[HSE06+D3] C6N4 (space group P21/c), at 6 GPa: longest N–neighbour distance in the first coordination sphere = 1.150 angstrom, ΔV/V_0 = -24.35 %
[r2SCAN+D4] C6H10N2O4 (space group Ibam), at 4.5 GPa: mean atomic volume = 7.0 A^3/atom [experimental value: C6H10N2O4 (Ibam) at ambient pressure: volume 8.17 Å³/atom (293 K, diffraction)]
[r2SCAN+rVV10] SnGeSTe (space group Pm), uniaxially strained by -3% along [010]: theoretical band gap = 0.42 eV
[PBE0] BaBe2ZnB2O6F2 (space group P-3): theoretical direct band gap = 8.145 eV
[SevenNet-0 (machine-learned potential)] Pb2SiS4 (space group Ama2): bulk modulus B_0 = 22 GPa
[HISS] alpha-NbO2 (space group I41/a): mean atomic volume = 11.5 A^3/atom [experimental value: volume 11.71 Å³/atom (diffraction)]
[DFT (LDA)] AuInSe2 (space group I-42d) (remark: without LO-TO splitting): maximum zone-center phonon frequency (no LO-TO splitting) = 211 cm⁻¹
[DFT-HSE06] Li2Y2SiS6 (space group Cc): conduction-band effective mass = 1.08 m_0
[DFT-r2SCAN] FePd6Pt (space group P4/mmm): DOS within ~0.2 eV of E_F = 0.932 states/eV per atom, spin polarization ratio near the Fermi energy = -48.44 %, largest on-site spin moment = 3.515 μ_B
[DFT-PBEsol] InAl6BN8 (space group P3m1): static dielectric constant = 14.7
[DFT-PBEsol] Rb2TiClBr5 (space group I4mm) (remark: doubtful): directional harmonic mean hole mass ⟨1/m_h*⟩⁻¹ = 1.036 m_0
[r2SCAN+D3(BJ)-ATM] C7H5NO5 (space group P-1): directional harmonic mean hole mass ⟨1/m_h*⟩⁻¹ = 3.181 m_0
[HSE06+D3(BJ)] In3GaS4 (space group Cm), biaxially strained by -2% in the (100) plane: theoretical band gap = 2.17 eV
[MS0] WSi2 (space group Pnma): DOS within ~0.4 eV of E_F = 0.095 states/eV per atom
[DFT (LDA)] C4H12Br4FeP (space group F-43m), at 2 GPa: magnetic moment per atom = 0.23 μB per atom
[DFT-HSE06] SrMg2Hg6 (space group Immm): theoretical band gap = 0.00 eV
[MACE-MPA-0 (machine-learned potential)] Hg4P2BrCl (space group I-4) (remark: without LO-TO splitting): maximum zone-center phonon frequency (no LO-TO splitting) = 368 cm⁻¹
[PET-OMAD-S (machine-learned potential)] SnGe4Si (space group P3m1): bulk modulus B_0 = 61 GPa
[DFT-r2SCAN] GaAl4P4As (space group R3m), keeping the GaAl4P4Sb lattice: mean nearest-neighbour (NN) spacing = 2.419 angstrom, average As-site bond length (4 nearest neighbors) = 2.468 angstrom
[PBE0-1/3] ScSiO (space group R-3m): strong-absorption edge at α = 10 × 10⁴ cm⁻¹ = 2.932 eV, spectral reflectance at 589 nm = 28.08 %, optical constant n at 589 nm = 3.254, optical extinction coefficient at a wavelength of 589 nm = 0.000, optical constant n at 193 nm = 2.101, optical extinction coefficient at a wavelength of 193 nm = 2.366
[DFT-r2SCAN] Ta2PdSi2 (space group P4/mbm): crystal density = 11.61 g/cm^3, mean nearest-neighbour (NN) spacing = 2.461 angstrom, cell parameter a = 6.398 angstrom, c-axis lattice parameter = 3.665 angstrom, average Ta-site bond length (15 nearest neighbors) = 2.955 angstrom
[WC] PuCo2 (space group Fd-3m) (remark: doubtful): DOS within ~0.2 eV of E_F = 2.366 states/eV per atom, spin polarization ratio near the Fermi energy = 71.76 %, largest on-site spin moment = 4.576 μ_B
[r2SCAN+D3(BJ)] P (space group Pm-3m): mean atomic volume = 14.1 A^3/atom [experimental value: P (Cmce): volume 19.03 Å³/atom (293 K, diffraction)]
[DFT-PBEsol] Hf4Pt4InGaSb2 (space group I-4): mean atomic volume = 20.5 A^3/atom
[DFT-r2SCAN] La2SmAg (space group I4/mmm) (remark: not the ground state): mean atomic volume = 33.2 A^3/atom
[DFT-r2SCAN] Mg3ZnPb2S4Se2 (space group P1): directional harmonic mean hole mass ⟨1/m_h*⟩⁻¹ = 1.421 m_0
[HSEsol] TaTi2S2Se4 (space group Cm), -1% biaxial strain in the (001) plane: theoretical band gap = 0.00 eV
[PET-OMAD-S+D3(BJ) (machine-learned potential)] C8H10ClN3O (space group P-1), at 1.5 GPa (remark: doubtful: it relaxed to a cell whose proportions differ from the given one's by over 8%): lowest optical phonon frequency at Γ (imaginary shown as negative) = 51.30 cm⁻¹
[r2SCAN+rVV10] Ti2SnPtS8 (space group P3m1), (0001)-plane biaxial strain: -2.4%, cell clamped out of plane: energy relative to the unstrained structure = 15.99 meV atom⁻¹, average in-plane normal stress (+ tensile, − compressive) = -5.277 GPa
[DFT-r2SCAN] Cd7BeS6Se2 (space group P3m1), biaxially strained by +2% in the (11-20) plane: theoretical direct band gap = 0.901 eV
[DFT-PBEsol] TiTa3Co8 (space group P3m1): mean atomic volume = 12.1 A^3/atom
[DFT-PBEsol] FeAu (space group P4/mmm): mean atomic volume = 14.4 A^3/atom